First-principles data

Task: estimate the r2SCAN+U result for BaSm₂CoO₅ (space group Immm).
Answer: volume 14.6 Å³ per atom
In experiments on it, the volume is 14.54 Å³/atom (diffraction).

Q: What does r2SCAN give for Mn₂TlSbTe (space group P3m1)?
A: The density is 6.26 g/cm³, the energy above competing phases is 27 meV/atom and the cohesive energy is 2.99 eV/atom.